As measured, NbC (Fm-3m) has a Debye temperature of 742 K (from elastic constants, per gram-atom of alloy). r²SCAN predicts that B1 columbium carbide has a longitudinal sound speed of 8.80 km s⁻¹, a transverse elastic wave velocity of 5.27 km s⁻¹ and a ΘD of 771 K.
Measurements on Ti2AlN (P63/mmc) find a longitudinal speed of sound of 8700 m/s (211 MAX phase), a transverse speed of sound of 5100 m/s (211 MAX phase) and a Debye temperature of 692 K (211 MAX phase, calorimetric). optB86b-vdW gives Ti2AlN (space group P63/mmc) a longitudinal sound speed of 8.61 km s⁻¹, a transverse elastic wave velocity of 5.28 km s⁻¹ and a ΘD of 736 K.
When Re (P63/mmc) is measured, the longitudinal speed of sound is 5.36 km/s (298 K), the transverse speed of sound is 2930 m/s, or 2.93 km/s (hcp) and the Debye temperature is 416 K (compiled low-temperature limit). PBE+D3 predicts that hcp rhenium has a longitudinal sound speed of 5.47 km s⁻¹, a transverse elastic wave velocity of 2.97 km s⁻¹ and a ΘD of 402 K.
Experiment gives VN (Fm-3m) a Debye temperature of 420 K (B1, calorimetric, computed per mole of metal atoms, not per mole of all atoms, low-temperature specific heat). AM05 gives rock-salt VN (space group Fm-3m) a longitudinal sound speed of 9.48 km s⁻¹, a transverse elastic wave velocity of 5.18 km s⁻¹ and a ΘD of 838 K.
When Tl (P63/mmc) is measured, the longitudinal speed of sound is 1630 m/s (293 K), the transverse speed of sound is 480 m/s and the Debye temperature is 78.5 K (α, A3). revPBE+D3 gives hcp elemental thallium a longitudinal sound speed of 1.94 km s⁻¹, a transverse elastic wave velocity of 0.847 km s⁻¹ and a ΘD of 90.7 K.
In experiments on Mg0.75Cd0.25 (P63/mmc), the Debye temperature is 290 K. vdW-DF3-opt2 predicts that ordered Mg0.75Cd0.25 (space group P63/mmc) has a longitudinal sound speed of 4.35 km s⁻¹, a transverse elastic wave velocity of 2.35 km s⁻¹ and a ΘD of 282 K.
Experiment gives Cu3Au (Pm-3m) a Debye temperature of 284 K. SCAN gives L12 Cu3Au a longitudinal sound speed of 4.35 km s⁻¹, a transverse elastic wave velocity of 2.09 km s⁻¹ and a ΘD of 296 K.
Experimentally, LuPtBi (F-43m) has a Debye temperature of 190 K (cubic half-Heusler, calorimetric, specific heat). vdW-DF3-opt2 gives half-Heusler LuPtBi (space group F-43m) a longitudinal sound speed of 3.41 km s⁻¹, a transverse elastic wave velocity of 1.77 km s⁻¹ and a ΘD of 204 K.
Experiment gives EuS (Fm-3m) a Debye temperature of 208 K (calorimetric, specific heat). rVV10 predicts that rock-salt europium sulphide has a longitudinal sound speed of 4.28 km s⁻¹, a transverse elastic wave velocity of 2.58 km s⁻¹ and a ΘD of 285 K.
When CuGaSe2 (I-42d) is measured, the Debye temperature is 262 K (chalcopyrite, low-temperature limit, T to 0 K). PBE+D3 predicts that chalcopyrite CGSe has a longitudinal sound speed of 4.39 km s⁻¹, a transverse elastic wave velocity of 2.30 km s⁻¹ and a ΘD of 271 K.
When FePt (L1_0, P4/mmm) is measured, the Debye temperature is 340 K (correlated Debye model). optB88-vdW predicts that L10 iron platinum (space group P4/mmm) has a longitudinal sound speed of 4.68 km s⁻¹, a transverse elastic wave velocity of 2.47 km s⁻¹ and a ΘD of 338 K.
PBE+D3 gives 1T-hafnium(IV) telluride (space group P-3m1) a longitudinal sound speed of 2.77 km s⁻¹, a transverse elastic wave velocity of 1.71 km s⁻¹ and a ΘD of 180 K.
In the lab, Co (P63/mmc) shows a longitudinal speed of sound of 5798 m/s (hcp, polycrystal), a transverse speed of sound of 3000 m/s, or 3 km/s and a Debye temperature of 445 K (hcp). revPBE gives hcp Co (space group P63/mmc) a longitudinal sound speed of 6.12 km s⁻¹, a transverse elastic wave velocity of 3.33 km s⁻¹ and a ΘD of 495 K.
When Co2Al5 (P63/mmc) is measured, the Debye temperature is 601 K (single crystal, calorimetric, relaxation calorimetry). GGA-PBE predicts that Co2Al5 (space group P63/mmc) has a longitudinal sound speed of 7.44 km s⁻¹, a transverse elastic wave velocity of 4.41 km s⁻¹ and a ΘD of 605 K.
In the lab, Ni (Fm-3m) shows a longitudinal speed of sound of 5.81 km/s (298 K), a transverse speed of sound of 3 km/s (polycrystal, 295 K) and a Debye temperature of 440 K (calorimetric, low-temperature limit). revPBE predicts that Ni (space group Fm-3m) has a longitudinal sound speed of 5.92 km s⁻¹, a transverse elastic wave velocity of 3.23 km s⁻¹ and a ΘD of 476 K.
In experiments on ZrCoSb (F-43m), the longitudinal speed of sound is 5.488 km/s (half-Heusler, ceramic), the transverse speed of sound is 3.144 km/s (half-Heusler, ceramic) and the Debye temperature is 376 K (polycrystal, 96% dense, from elastic constants, from pulse-echo sound velocities). r2SCAN+D4 gives half-Heusler ZrCoSb a longitudinal sound speed of 5.71 km s⁻¹, a transverse elastic wave velocity of 3.28 km s⁻¹ and a ΘD of 409 K.
optB88-vdW gives NaTl-type LiIn a longitudinal sound speed of 2.98 km s⁻¹, a transverse elastic wave velocity of 1.27 km s⁻¹ and a ΘD of 120 K.
Measurements on PbF2 (Fm-3m) find a longitudinal speed of sound of 3.431 km/s (fluorite, 300 K, Hill average of single-crystal elastic constants, ultrasonic pulse), a transverse speed of sound of 1.717 km/s (fluorite, 300 K, Hill average of single-crystal elastic constants, ultrasonic pulse) and a Debye temperature of 225 K (cubic, single crystal). optB86b-vdW gives β-plumbous fluoride a longitudinal sound speed of 3.64 km s⁻¹, a transverse elastic wave velocity of 1.71 km s⁻¹ and a ΘD of 221 K.
Measurements on InSb (F-43m) find a longitudinal speed of sound of 3.4 km/s, a transverse speed of sound of 1.91 km/s (293 K) and a Debye temperature of 200 K (zincblende, from elastic constants). rVV10 predicts that zinc-blende InSb (space group F-43m) has a longitudinal sound speed of 3.38 km s⁻¹, a transverse elastic wave velocity of 1.84 km s⁻¹ and a ΘD of 182 K.
As measured, VC0.5 (alloy, orthorhombic, Pbcn) has a Debye temperature of 490 K (calorimetric). OFR2 predicts that orthorhombic vanadium hemicarbide has a longitudinal sound speed of 8.48 km s⁻¹, a transverse elastic wave velocity of 4.58 km s⁻¹ and a ΘD of 688 K.
In the lab, RbCl (Fm-3m) shows a longitudinal speed of sound of 3.07 km/s (rock salt, 298 K, Hill average from single-crystal stiffnesses, ultrasonic pulse), a transverse speed of sound of 1.65 km/s (rock salt, 300 K, Hill average of single-crystal elastic constants, resonance) and a Debye temperature of 165 K. r²SCAN predicts that rock-salt rubidium chloride has a longitudinal sound speed of 3.17 km s⁻¹, a transverse elastic wave velocity of 1.73 km s⁻¹ and a ΘD of 166 K.
As measured, CrSb2 (Pnnm) has a Debye temperature of 290 K (marcasite/loellingite type, 90 K, calorimetric, maximum of the temperature-dependent Debye temperature). rev-vdW-DF2 predicts that marcasite chromium diantimonide has a longitudinal sound speed of 4.37 km s⁻¹, a transverse elastic wave velocity of 2.58 km s⁻¹ and a ΘD of 298 K.
Experimentally, ZrC (Fm-3m) has a longitudinal speed of sound of 8.24 km/s (298 K) and a Debye temperature of 649 K (calorimetric, per gram-atom basis, average or preferred value, low-temperature heat capacity). r2SCAN+D4 predicts that rock-salt zirconium(IV) carbide has a longitudinal sound speed of 8.40 km s⁻¹, a transverse elastic wave velocity of 5.14 km s⁻¹ and a ΘD of 718 K.
As measured, Pb (Fm-3m) has a longitudinal speed of sound of 1960 m/s (bulk material), a transverse speed of sound of 690 m/s (polycrystal, 293 K, isotropic, unbounded solid) and a Debye temperature of 88 K (fcc). GGA-PBEsol predicts that elemental lead (Pb) (space group Fm-3m) has a longitudinal sound speed of 2.37 km s⁻¹, a transverse elastic wave velocity of 1.05 km s⁻¹ and a ΘD of 111 K.